With HSE06 hybrid DFT, we obtain for BaSb2P in #12 a calculated electronic band gap of 0.00 eV. With r2SCAN meta-GGA, we obtain for Bi2CrGeO8 in #11 a calculated electronic band gap of 2.05 eV. With HSE06 hybrid DFT, we obtain for Ac2MgGeO6 in #36 a calculated electronic band gap of 4.77 eV. With HSE06 hybrid DFT, we obtain for Cs2PdGeO4 in P42/m a calculated electronic band gap of 1.85 eV. Calculations on Tl16La7UCl40 in #8 with HSE06 hybrid DFT yield a calculated electronic band gap of 2.58 eV. With r2SCAN meta-GGA, we obtain for NaBaSr4GeSe5 in #38 a calculated electronic band gap of 1.69 eV. With HSE06+D3, we obtain for SrAgCuTe2 in #62 a calculated electronic band gap of 1.65 eV. Calculations on ordered CuGaTe0.5S1.5 in #5 with HSE06 hybrid DFT yield a calculated electronic band gap of 1.77 eV. With HSE06 hybrid DFT, we obtain for KNaMgSnSe4 in #82 a calculated electronic band gap of 2.92 eV. Calculations on SrCa2Al6C6 in Pnma with HSE06 hybrid DFT yield a calculated electronic band gap of 2.11 eV. Calculations on PbTiGe4O12 in P-31m with HSE06 hybrid DFT yield a calculated electronic band gap of 2.87 eV. Calculations on Rb3Ac2AuS4 in #14 with r2SCAN meta-GGA yield a calculated electronic band gap of 1.69 eV. Experiment gives Ga0.5Al1.5O3 (alloy, R-3c) a band gap of 7.88 eV (film, XPS energy-loss onset). Calculations on ordered Ga0.5Al1.5O3 in #44 with HSE06 hybrid DFT yield a calculated electronic band gap of 5.40 eV. With r2SCAN+rVV10, we obtain for Rb8PbBr7 in #215 a calculated electronic band gap of 1.77 eV. Calculations on Li2LuYTe4 in #10 with HSE06 hybrid DFT yield a calculated electronic band gap of 1.08 eV. Measurements on Li3AlP2 (Cmce) find a band gap of 2.75 eV (orthorhombic, approximate value). Calculations on Li3AlP2 in Cmce with DD-RSH-CAM yield a calculated electronic band gap of 2.53 eV. When BaFe4Sb12 (Im-3) is measured, the band gap is 0 eV (a metal, no gap). With r2SCAN meta-GGA, we obtain for BaFe4Sb12 in #204 a calculated electronic band gap of 0.00 eV. Calculations on Pb2WMoO8 in I-4 with QSGW yield a calculated electronic band gap of 5.04 eV. With HSEsol, we obtain for Ca8Hf3GeO16 in #11 a calculated electronic band gap of 5.08 eV. Calculations on La3C12As2 in #164 with r2SCAN+D4 yield a calculated electronic band gap of 0.00 eV. Calculations on PdSiSe in #29 with r2SCANh yield a calculated electronic band gap of 0.58 eV. Calculations on LaY(BO3)2 in #148 with HSE06 hybrid DFT yield a calculated electronic band gap of 6.79 eV. With DD-RSH-CAM with spin-orbit coupling, we obtain for BeZnGe2As4 in #82 a calculated electronic band gap of 1.23 eV. Calculations on Lu2NiSb2 in #160 with r2SCAN meta-GGA yield a calculated electronic band gap of 0.00 eV.